Compound	Symmetry	Theory	Formation enthalpy [eV per atom]	lab value
rhombohedral Rb3Au3Bi2	R-3m, rhombohedral	r2SCAN+rVV10	-0.41	-
chalcopyrite silver indium telluride	-	HSE06	-0.42	formation enthalpy = -123 kJ/mol
LiBeAs	F-43m	r2SCAN+rVV10	-0.51	-
monoclinic potassium metathioborate	C2/m, monoclinic	r2SCAN+rVV10	-0.95	-
Mn2FeGe2	Pmma	r2SCAN	-0.10	-
orthorhombic calcium tantalum oxynitride	P212121, orthorhombic	HSE06+D3	-2.56	-
rhombohedral NaCa2	R-3m, rhombohedral	PBE+D3	0.03	-
hexagonal HoMgPd	P-62m, hexagonal	r2SCAN	-0.71	-
triclinic NaNi3F12	P-1, triclinic	r2SCAN+U	-1.78	-
2H-niobium disulfide	P63/mmc, hexagonal	optB86b-vdW	-1.14	NbS2 (phase not stated): formation enthalpy = -356 kJ/mol (298.15 K)
LaCu2BS4	Ama2	r2SCAN	-1.08	-
monoclinic LaBiMn2O6	Cc, monoclinic	r2SCAN+U	-2.33	-
monoclinic CaNi(SeO3)2	P21/m, monoclinic	r2SCAN+U	-1.56	-
tetragonal Nd2Ru4Si3P	P4mm, tetragonal	r2SCAN	-1.01	-
orthorhombic AlCmO3	Pnma, orthorhombic	r2SCAN	-3.47	-
CaGeN2	I-42d	PBE	-0.61	-
orthorhombic IrVO4	Pnc2, orthorhombic	r2SCAN	-1.76	-
cubic Cs2TlGaF6	Fm-3m, cubic	r2SCAN	-2.84	-
orthorhombic ThMn2AsN	Cmcm, orthorhombic	r2SCAN+rVV10	-1.09	-
orthorhombic RbLuHf2O6	Pmc21, orthorhombic	r2SCAN	-3.46	-
orthorhombic Cs5TlPo2S	Amm2, orthorhombic	optB86b-vdW	-0.92	-
Cd2Co3O8	C2/m	r2SCAN	-1.19	-
orthorhombic Cs2TiTe3	Cmcm, orthorhombic	PBE	-0.90	-
zincblende cadmium telluride	-	r2SCAN+rVV10	-0.52	formation enthalpy = -0.5203 eV/atom (experimental value from handbooks)
rhombohedral K2LiScF6	R-3m, rhombohedral	HSE06	-3.47	-
Zr5ZnGa2	Cmcm	r2SCAN	-0.43	-
orthorhombic zinc chloride	Pna21, orthorhombic	r2SCAN	-1.38	formation enthalpy = -415.1 kJ/mol (at 298 K)
Rb2VOF5	Imm2	r2SCAN	-3.01	-
cubic V2WOs	Fm-3m, cubic	r2SCAN	-0.30	-
cubic europium(II) bromide	Fm-3m, cubic	r2SCAN+rVV10	-2.30	EuBr2 (tetragonal, P4/n): formation enthalpy = -745 kJ/mol
monoclinic Li2YBiI6	P21/m, monoclinic	r2SCAN+D4	-1.23	-
triclinic WSe3Br6	P-1, triclinic	r2SCAN+rVV10	-0.36	-